Simulation summary

We ran r2SCAN+rVV10 on ZnAl₂ intermetallic [P4/nmm, #129] and found that its bandwidth of hyperbolic dispersion is 0.00 eV, its C* is 3, its L* colour parameter is 94, its colour coordinate a* is -2, its CIE 1976 colour parameter b* is -2 and its lowest plasma energy ħω_p over all polarisations is 10.13 eV.
We ran r2SCAN, from the elastic constants on ZnAlON [R3m, #160] and found that its polycrystalline longitudinal sound velocity is 7.96 km s⁻¹, its transverse elastic wave velocity v_t of the polycrystalline material is 4.28 km s⁻¹ and its Θ_D (elastic) is 630 K.
When Hf₄Be₂GeSiTe₂ [Pmm2, #25] (element: Ge) is calculated with r2SCAN+rVV10, harmonic, the square root of the one-axis MSD of germanium atoms at 298 K from vdW-corrected r²SCAN is 0.061 Å.
We ran vdW-DF-cx on iridium ditelluride (IrTe₂) [C2/m, #12] and found that its D_calc is 10.40 g/cm^3, its energy above the convex hull of competing phases is -39 meV atom⁻¹ and its electronic density of states at the Fermi level N(E_F) is 0.17 per eV per atom. In the lab, IrTe2 (P-3m1) shows a density of 10.3 g/cm³ (X-ray density).
When ζ-vanadia (temperature: 300) is calculated with hybrid DFT (HSE06), the lattice contribution to the thermal conductivity at 300 K, maximum over all directions (Boltzmann transport, HSE06) is 6.40 W/m·K, the mean phonon thermal conductivity κ_ph at 300 K for isotopically pure material (Boltzmann transport, HSE06) is 4.04 W/m·K, the HSE06-BTE ratio of four-phonon to total scattering for heat-conducting modes at T = 300 K is 15.1 %, the phonon mean-free-path at a normalised accumulated thermal conductivity of 0.5 at 300 K (Peierls–Boltzmann equation, HSE06) is 25.0 nm, the κ_ph(300 K) along a from HSE06 Boltzmann transport calculations is 2.53 W/m·K and the HSE06 phonon thermal conductivity in the b direction at 300 K from Boltzmann transport theory is 6.40 W/m·K. When V2O5 (Pmmn) is measured, the thermal conductivity is 4.4 W/(m K) (298 K).
When CdZnSi₂P₄ [I4̄, #82] is calculated with r2SCANh, of the electrons alone, at long wavelengths, the birefringence magnitude is 0.012 and the index of refraction is 3.006.
We ran r2SCAN+rVV10 on W2SiSe4S2 [P-3m1] and found that its atomic volume is 20 Å3/atom.
When thallium plutonium oxide (TlPuO₄) [P2₁/c, #14] is calculated with DFT (r2SCAN), the max. atomic moment is 0.98 μB, the net magnetization is 0.00 T and the energy gain of the FM state over the most stable alternative spin configuration is -7 meV per magnetic atom.
We ran hybrid DFT (HSE06) on AlSi₄C₄N [Cmc2₁, #36] and found that its calculated minimum vertical gap between the valence and conduction bands is 3.95 eV, its D_calc is 3.24 g/cm^3 and its energy above the convex hull of competing phases is 25 meV atom⁻¹.
We ran DFT (r2SCAN) on germanium oxide (GeO₂) [Pbca, #61] (temperature: 300) and found that its r2SCAN-BTE phonon thermal conductivity at 300 K, maximised over all directions is 22.59 W/m·K, its direction-averaged phonon thermal conductivity of the isotopically pure crystal at 300 K from the Boltzmann transport equation with r2SCAN is 22.84 W/m·K, its fractional four-phonon contribution to the inverse lifetime of heat-carrying phonons at 300 K from Boltzmann transport theory at the r2SCAN level is 1.9 %, its κ-weighted median phonon MFP (r2SCAN, BTE, 300 K) is 74.8 nm, its lattice thermal conductivity κ_a at 300 K from r2SCAN BTE calculations is 21.50 W/m·K and its κ_L along b at 300 K (r2SCAN, phonon BTE) is 22.36 W/m·K. Measurements on GeO2 (P42/mnm) find a thermal conductivity of 52.9 W/(m K) (film, 1100 nm, along c, 300 K, time-domain thermoreflectance).
We ran DFT (r2SCAN) on the (310) surface of LiIn2S4 [Fd-3m] and found that its E_surf is 0.1 J/m2.
When iridium diboride (IrB₂) [Pmmn, #59] is calculated with hybrid DFT (HSE06), the D_calc is 12.60 g/cm^3.
We ran DFT (r2SCAN) on Pd19Pt2Au6O30 [C2/m] and found that its magnetic moment per atom is 0.0 μB per atom.
When calcium indium phosphide (Ca₅In₂P₆) [Pbam, #55] is calculated with hybrid DFT (HSE06), the calculated minimum vertical gap between the valence and conduction bands is 1.18 eV.
We ran DFT (r2SCAN) on the (011̄2) surface plane of aluminum rhodium oxide (AlRhO₃) [R3c, #161] (remark: may be polar) and found that its E_surf is 1.7 J/m2.
When the (0001) surface plane of lanthanum aluminum bromide (La₂AlBr₃) [P3̄m1, #164] is calculated with DFT (r2SCAN), the work function φ is 3.5 eV.